Calculated properties

Au8SF6 (R-3) was studied in DFT (PBEsol), where its bulk modulus equals 89 GPa.

Within DFT-LDA, WPt2Ni (Pmmm) is found to have a volume of 13.8 Å³/atom.

Experimentally, unstrained Zr3GeO8 (I-42m) has a volume of 10.91 Å³/atom (diffraction). Within PET-MAD-S 1.6 (machine-learned potential), Zr3GeO8 (I-42m) (under biaxial strain of +1% in the (110) plane) is found to have a volume of 11.1 Å³/atom.

Within r2SCAN meta-GGA, rubidium zinc chloride (I4/mmm) (remark: doubtful: two programs disagree under PBEsol) is found to have a static dielectric constant of 11.6.

Within DFT (PBEsol), PdTe5 (P2/m) is found to have a volume of 27.7 Å³/atom.

Experiment gives GaN (P63mc) a volume of 11.52 Å³/atom (diffraction). gallium(III) nitride (Cmc21) was studied in r2SCAN meta-GGA, where its volume equals 11.4 Å³/atom.

Within HSE06 hybrid DFT, AgCu2SbS4 (I-42m) is found to have a theoretical smallest direct gap of 0.573 eV.

Within DFT-LDA, NbRhAg2 (P4/mmm) (remark: doubtful: the cell is unstable against strain in DFT) is found to have an elastic constant C11 of 246.3 GPa, an elastic constant C12 of 262.2 GPa, an elastic constant C13 of 131.1 GPa, an elastic constant C33 of 223.0 GPa and an elastic constant C44 of 26.31 GPa.

Within DFT (PBEsol), Li2CaSiS4 (I-42m) is found to have an elastic constant C13 of 36.14 GPa, an elastic constant C33 of 59.44 GPa, an elastic constant C44 of 26.98 GPa, a Poisson's ratio (Hill average) of 0.285, a longitudinal speed of sound in a polycrystal of 5.833 km/s and a transverse speed of sound in a polycrystal of 3.198 km/s.

Within r2SCAN meta-GGA, TiV5W2 (I4/mmm) is found to have a volume of 14.3 Å³/atom.

Within DFT (PBEsol), Ti3MoIr2 (Cmmm) is found to have a density of states within about 0.2 eV of the Fermi level of 0.434 states/eV per atom, a shear modulus (Hill average) of 102.4 GPa, a Young's modulus (Hill average) of 267.9 GPa, a Drude plasma energy (mean over directions) of 3.846 eV, a resistivity times mean free path, ρλ (mean over directions) of 15.60 10⁻¹⁶ Ω m² and a Poisson's ratio (Hill average) of 0.308.

Within DFT (PBEsol), lanthanum lutetium oxide (P-6m2) is found to have a hole mass (harmonic mean over directions) of 1.743 m_e, a shear modulus (Hill average) of 39.30 GPa, a Young's modulus (Hill average) of 105.4 GPa, an elastic constant C11 of 144.0 GPa and an elastic constant C12 of 94.36 GPa.

Within r2SCAN+D3(BJ)-ATM, Na2LiRhH6 (Fm-3m) is found to have a theoretical band gap of 3.48 eV.

Ti2NbCo6Ga3 (Immm) was studied in DFT-LDA, where its net magnetic moment equals 0.28 μB/atom.

CaYIr4 (F-43m) was studied in DFT (PBEsol), where its Poisson's ratio (Hill average) equals 0.323, its longitudinal speed of sound in a polycrystal equals 4.676 km/s, its transverse speed of sound in a polycrystal equals 2.389 km/s and its elastic Debye temperature equals 307.0 K.

ZrMoN (P4/nmm) was studied in SG4 (remark: without LO-TO splitting), where its highest zone-center phonon frequency equals 567 cm-1.

Within MACE-MPA-0 (machine-learned potential), Zn5AuCu2 (I4/mmm) is found to have an elastic constant C44 of 43.51 GPa, a Poisson's ratio (Hill average) of 0.354, a longitudinal speed of sound in a polycrystal of 3.892 km/s, a transverse speed of sound in a polycrystal of 1.849 km/s and an elastic Debye temperature of 255.6 K.

C15 TaV2 was studied in r2SCAN meta-GGA (remark: without LO-TO splitting), where its highest zone-center phonon frequency equals 366 cm-1.

cadmium nitride (R-3c) was studied in SevenNet-0 (machine-learned potential), where its volume equals 16.3 Å³/atom.

Within DFT-LDA, Hf2LiGa (Fm-3m) is found to have a formation energy of -0.15 eV/atom.

YLu2F3Br6 (C2/m) was studied in HSE06+D3(BJ), where its bulk modulus equals 27 GPa.

Within r2SCAN meta-GGA, CuAgHgSnS4 (I-4) (remark: without LO-TO splitting) is found to have a highest zone-center phonon frequency of 334 cm-1.

Within HISS, trititanium aluminide (Pmmn) is found to have a density of states within about 0.2 eV of the Fermi level of 0.482 states/eV per atom.

IrRh3 (P-6m2) was studied in r2SCAN meta-GGA, where its formation energy equals 0.04 eV/atom.

cubic vanadium monocarbide ([110], [001] shear strain component = +3.38%) was studied in DFT (PBEsol), where its lowest optical phonon at the zone centre (negative if imaginary) equals 570.9 cm⁻¹.

Within DFT (PBEsol), ordered ScTe0.5Se0.5 (P63/mmc) is found to have a theoretical band gap of 0.00 eV.

Within r2SCAN meta-GGA, elemental gallium (R-3m) is found to have a density of states within about 0.4 eV of the Fermi level of 0.227 states/eV per atom.

ScInTe3 (P21/m) was studied in r2SCAN+D3(BJ)+SOC, where its formation energy equals -0.93 eV/atom.

Within BEEF-vdW, RbLiF2 (Cmcm) is found to have a mean electron effective mass of 0.58 m_e.

Within PET-OMat-S (machine-learned potential), Ni3In (P63/mmc) (-2.4% strain along the [1-100] axis, no transverse cell relaxation) is found to have an energy relative to the unstrained cell of 5.223 meV/atom and a uniaxial stress, positive in tension of -5.569 GPa.

Within DFT (PBEsol), KHS (P21/m) (-2.4% biaxial strain in the (001) plane) (remark: without LO-TO splitting) is found to have a highest zone-center phonon frequency of 2548 cm-1.

Experimentally, Pt2Si (I4/mmm) has a density of 16.268 g/cm³ (X-ray). Within DFT (PBEsol), diplatinum silicide (Fm-3m) is found to have a density of 15.24 g/cm³, a mean distance to the nearest neighbour of 2.455 Å, a lattice constant a of 5.670 Å and a mean distance from the Pt site to its 4 nearest neighbours of 2.455 Å.